First-principles data

Cu4SnGeS6 in Cm
functional: PBEsol
atomic volume: 19 Å³/atom

SrCaAgP in F-43m
functional: HSE06
atomic volume: 25 Å³/atom

TiZrSnC in P63mc
functional: HSE06
atomic volume: 16 Å³/atom

Na3F2Cl in P-3m1
functional: MS1
atomic volume: 15 Å³/atom

Al5P3As2 in Imm2, under 4 GPa pressure
functional: PBEsol+D3
atomic volume: 20 Å³/atom

LaAuSe2 in C2/m
functional: LDA
atomic volume: 28 Å³/atom

SrSbS2Cl in C2/m
functional: r2SCAN
atomic volume: 29 Å³/atom

1T-palladium diselenide in P-3m1, under 4 GPa pressure
functional: rVV10
atomic volume: 20 Å³/atom
experimental value: PdSe2 (Pbca) at ambient pressure: volume 21.20 Å³/atom (diffraction)

Cd4ZnS2Te3 in R3m
functional: HSE06
atomic volume: 30 Å³/atom

Nb3Pb in Cmcm
functional: HISS
atomic volume: 19 Å³/atom
experimental value: Nb3Pb (Pm-3n): volume 18.30 Å³/atom (diffraction)

RuPtCuAl in F-43m
functional: HISS
atomic volume: 13 Å³/atom

TaCdI4 in C2/m
functional: optB88-vdW
remark: doubtful: the cells may be in different spin or electronic states, so their differences needn't come from the stated change
atomic volume: 35 Å³/atom

Y2ZnGeN4 in I-4
functional: HSE06
atomic volume: 14 Å³/atom

ZrTi3Pb2O4 in Amm2
functional: MACE-MPA-0 (machine-learned potential)
atomic volume: 15 Å³/atom

Lu2GaAl2N5 in I-4m2
functional: PET-OMAD-S+D3(BJ) (machine-learned potential)
atomic volume: 13 Å³/atom

Zr2Si2TeSe in P4mm, (110) plane strained biaxially by +1%
functional: mBEEF
remark: doubtful: it relaxed to a cell whose proportions differ from the given one's by over 8%
atomic volume: 23 Å³/atom

lonsdaleite-type elemental tin
functional: r2SCAN
atomic volume: 35 Å³/atom
experimental value: Sn (I41/amd): volume 27.06 Å³/atom (298 K, diffraction)

CaAl2Te4 in P4/nbm, (001) plane strained biaxially by -1%
functional: WC
atomic volume: 30 Å³/atom

CdHg3Te4 in R3m
functional: GAM
atomic volume: 39 Å³/atom

Sn3Si4C3 in R3m, +3% biaxial strain in the (0001) plane
functional: HISS
atomic volume: 18 Å³/atom

HfTa2CN2 in I4mm
functional: r2SCAN+D3(BJ)+SOC
atomic volume: 11 Å³/atom

InAu2Bi in Pm, under 8 GPa pressure
functional: r2SCAN
atomic volume: 21 Å³/atom

calcium diantimonide (CaSb2) in P21/m
functional: MACE-MPA-0 (machine-learned potential)
atomic volume: 29 Å³/atom

TiPt2Se6 in P-3m1, under 4 GPa pressure
functional: HSE06+D3(BJ)
atomic volume: 19 Å³/atom